Benchmark for TmMnGe (P-62m)

### Volume
| source | value | notes |
|---|---|---|
| DFT-r2SCAN | 19.08 Å³/atom | calculated |
| lab | 19.01 Å³/atom | diffraction |